Q: What does r2SCAN meta-GGA give for PdNi₂Ga (space group #123)?
A: The density is 9.868 g/cm³, the nearest-neighbor distance averaged over all atoms is 2.581 Å, the lattice parameter a is 3.651 Å and the unit cell dimension c is 3.706 Å.

Task: estimate the r2SCAN+D3(BJ) result for YTeI (space group #59).
Answer: volume per atom 38.3 Å3/atom

Q: What does PET-OMat-S (machine-learned potential) give for MgRuNiAl (space group #216)?
A: The vL (polycrystal) is 6.245 km s⁻¹, the vt (polycrystal) is 3.525 km s⁻¹ and the Debye temperature ΘD from the average sound velocity is 490.0 K.

Task: estimate the GGA-PBEsol result for Au₄Pd₃ (space group #139).
Answer: formation energy -0.06 eV atom⁻¹

Task: estimate the HSE06 hybrid DFT result for GaB₃As₂BiSb (space group #8).
Answer: formation energy 0.40 eV atom⁻¹

Task: estimate the WC result for Y2ZnIn (space group P4/mmm) (+1.2% uniaxial strain along [001]).
Answer: calculated bandgap energy 0.00 eV

Task: estimate the PET-OMat-S (machine-learned potential) result for L10 VPt (biaxially strained by +2% in the (001) plane, cell otherwise fixed) (remark: without LO-TO splitting).
Answer: ω_max(Γ) 192 cm-1

Task: estimate the PET-OMat-S (machine-learned potential) result for Fe₄Al₃Si (space group #123).
Answer: stiffness matrix element C44 134.6 GPa, Poisson's ratio (Voigt–Reuss–Hill average) 0.268, vL (polycrystal) 7.189 km s⁻¹, vt (polycrystal) 4.050 km s⁻¹ and Debye temperature ΘD from the average sound velocity 594.5 K

Task: estimate the r2SCAN meta-GGA result for CuSn₂As₃ (space group #9).
Answer: lattice parameter a 7.213 Å, lattice constant b 12.49 Å, unit cell dimension c 7.231 Å, density 5.692 g/cm³, nearest-neighbor distance averaged over all atoms 2.458 Å and ∠(a, c) of the conventional cell 109.6 deg

Q: What does HSE06 hybrid DFT give for AuInTe₂ (space group #160) (remark: doubtful: it includes the strain energy of another functional's geometry)?
A: The formation energy is -0.29 eV atom⁻¹.

Task: estimate the r2SCAN meta-GGA result for Al2PAs (space group R-3m) (+2.4% biaxial strain in the (0001) plane, other dimensions held).
Answer: minimum optical phonon frequency ω_min at the Γ point (imaginary modes negative) 65.37 cm-1

Task: estimate the SCAN result for ScAg₄Al (space group #216) (remark: doubtful).
Answer: density of states N(E) averaged over approximately EF ± 0.2 eV 0.220 states/eV per atom

Task: estimate the r2SCAN meta-GGA result for MoRuAg (space group I4mm).
Answer: formation energy 0.35 eV atom⁻¹

Task: estimate the r2SCAN meta-GGA result for Cd5HgSe6 (space group P3m1) (remark: doubtful).
Answer: lattice thermal conductivity in the c direction at room temperature 1.502 W/m·K

Task: estimate the HSE06 hybrid DFT result for In₂Ga₄NP₄As (space group #1) ((100) biaxial strain, ε = +0.5%).
Answer: lattice parameter a 6.662 Å, lattice constant b 6.711 Å, unit cell dimension c 7.470 Å, density 4.824 g/cm³, nearest-neighbor distance averaged over all atoms 2.238 Å and minimum first-shell distance around As 2.406 Å

Task: estimate the SevenNet-0 (machine-learned potential) result for Ba2SrO3 (space group Immm).
Answer: minimum optical phonon frequency ω_min at the Γ point (imaginary modes negative) 70.27 cm-1

Task: estimate the BEEF-vdW result for KNaPb2Br6 (space group R3) (+0.8% uniaxial strain along [1-100]).
Answer: volume per atom 38.0 Å3/atom

Q: What does GGA-PBEsol give for Ag2PbSnCl6 (space group R3) (remark: doubtful)?
A: The directional harmonic mean hole mass ⟨1/mh*⟩⁻¹ is 1.399 m_e.

Q: What does r2SCAN+rVV10 give for Hf₂MnRh (space group #123) (remark: doubtful: it includes the strain energy of another functional's geometry)?
A: The formation energy is -0.57 eV atom⁻¹.

Task: estimate the MS0 result for GaB₂NAs₂ (space group #156) (P = 3 GPa).
Answer: calculated bandgap energy 0.45 eV

Task: estimate the HISS+SOC result for VPd₂Au (space group #123).
Answer: density of states N(E) averaged over approximately EF ± 0.2 eV 0.432 states/eV per atom, average Fermi velocity 6.410 10⁵ m/s, stiffness matrix element C11 288.4 GPa, stiffness matrix element C12 80.66 GPa, stiffness matrix element C13 124.7 GPa and stiffness matrix element C33 238.9 GPa

Task: estimate the HSE06 hybrid DFT result for Zn₆SeSTe₄ (space group #23).
Answer: calculated bandgap energy 1.20 eV

Q: What does r2SCAN meta-GGA give for Ti₄Pt₄Ge₃Si (space group #38)?
A: The directional harmonic mean hole mass ⟨1/mh*⟩⁻¹ is 0.632 m_e.

Experimentally, unstrained ZnO (P63mc) has a volume of 11.90 Å³/atom (293 K, diffraction).
Task: estimate the TM result for zinc-blende ZnO (under uniaxial strain of +1.5% in the [001] direction).
Answer: volume per atom 12.0 Å3/atom